Simulation summary

With PBE+D3, we obtain for Al3As2Sb (#156) a hole mass (harmonic mean over directions) of 0.274 m_e.

Calculations on Ca3Cu2O4Cl2 (#139) (+1.2% [001] uniaxial strain) with PBEsol yield a volume of 14.1 Å³/atom.

Calculations on Bi3SbTe6 (#6) with HSEsol yield a calculated smallest direct gap of 0.481 eV.

Calculations on Sr4Bi2PN (#38) with r2SCAN+SOC (remark: doubtful) yield a density of states within about 0.2 eV of the Fermi level of 0.300 states/eV per atom.

Calculations on LuB6 (#221) with PBEsol yield a volume of 9.6 Å³/atom.

With r²SCAN, we obtain for ordered Bi2Se0.5Te2.5 (#8) (remark: doubtful: it includes the strain energy of another functional's geometry) an energy of formation of -0.20 eV/atom.

Calculations on A15 Cr3Pt (#223) (starting from the P42/mmc structure) with r²SCAN yield a density of states within about 0.2 eV of the Fermi level of 1.456 states/eV per atom and an energy relative to the Pm-3n structure of 0.000 meV/atom.

With PBE, we obtain for TiNbN2 (#123) (under biaxial strain of -1.5% in the (001) plane) a density of states within about 0.2 eV of the Fermi level of 0.464 states/eV per atom, a mean Fermi velocity of 7.668 10⁵ m/s, an energy relative to the unstrained cell of 10.49 meV/atom and a mean in-plane stress, positive in tension of -10.76 GPa.

With PET-OMat-S (machine-learned potential), we obtain for MoTi3NbN5 (#107) an energy of formation of -1.28 eV/atom.

Calculations on Mn3PtTe4 (#12) (spin polarization neglected) with WC (remark: doubtful: it includes the strain energy of another functional's geometry) yield an energy relative to the ferromagnetic start of 368.2 meV per Mn atom.

With PBE+SOC, we obtain for InAlB2Sb4 (#8) a density of states within about 0.2 eV of the Fermi level of 0.123 states/eV per atom.

Calculations on InGa3As2Sb2 (#38) (under biaxial strain of +3% in the (010) plane) with r²SCAN yield a lattice constant a of 4.367 Å, a lattice constant b of 8.392 Å, a lattice constant c of 12.41 Å, a density of 5.238 g/cm³, a mean distance to the nearest neighbour of 2.589 Å and a shortest distance from Sb to its first shell of neighbours of 2.621 Å.

Calculations on Tl2VCS (P-6m2) (spins alternating (0001) planes) with LDA yield a density of 8.934 g/cm³ and a mean distance to the nearest neighbour of 2.423 Å.

Experiment gives unstrained BaZr0.5Sn0.5O3 (alloy, Pm-3m) a band gap of 4.2 eV (UV-vis diffuse reflectance at room temperature). Calculations on Ba2ZrSnO6 (#123) (under biaxial strain of +1.2% in the (110) plane) with HSE06@PBE yield a calculated band gap of 4.98 eV.

Calculations on Ta2Cl (#12) with r²SCAN yield a volume of 17.9 Å³/atom.

Calculations on BaO (P4/nmm) with PBE yield a volume of 21.8 Å³/atom.